Simulation summary

- YPaB8 [Cmmm]: r2SCAN theoretical band gap Eg 0.00 eV
- orthorhombic TlThF5 [Cmcm]: HSE06 theoretical band gap Eg 5.90 eV
- monoclinic CaCu [P2_1/m]: r2SCAN theoretical band gap Eg 0.00 eV
- hexagonal potassium beryllium phosphate [P6_3]: HSE06 theoretical band gap Eg 7.39 eV
- monoclinic Cs2Zn3TeS3 [C2/m]: HSE06 theoretical band gap Eg 1.97 eV
- Cs3LiF4 [I-43m]: HSE06 theoretical band gap Eg 7.68 eV
- rhombohedral Li3BiO3 [R-3]: HSE06 theoretical band gap Eg 4.30 eV
- cubic Rb2BaMgBr6 [Fm-3m]: DD-RSH-CAM with spin-orbit coupling theoretical band gap Eg 6.84 eV
- AgTaO3 [R-3c]: r2SCANh theoretical band gap Eg 3.20 eV
- trigonal SrBe2(PO4)2 [P-3]: DD-r2SCANH with spin-orbit coupling theoretical band gap Eg 10.19 eV
- cubic K2LiLuF6 [Fm-3m]: HSE06 theoretical band gap Eg 9.10 eV
- rhombohedral TlPaF6 [R-3m]: HSE06 theoretical band gap Eg 5.49 eV
- alpha-strontium cyanamide [Pnma]: r2SCAN theoretical band gap Eg 4.01 eV
- cubic lithium bismuthide [Pm-3n]: HSE06 theoretical band gap Eg 0.76 eV [measured: Li3Bi (Fm-3m): band gap 0.7 eV (thermal gap)]
- cubic rhenium sulfide selenide [F-43m]: r2SCAN+rVV10 theoretical band gap Eg 0.64 eV [measured: ReSeS (alloy, P-1): optical gap 1.39 eV (exciton peak in optical absorption)]
- Hg2SiO4 [I41/a]: an optimally tuned hybrid with spin-orbit coupling theoretical band gap Eg 5.41 eV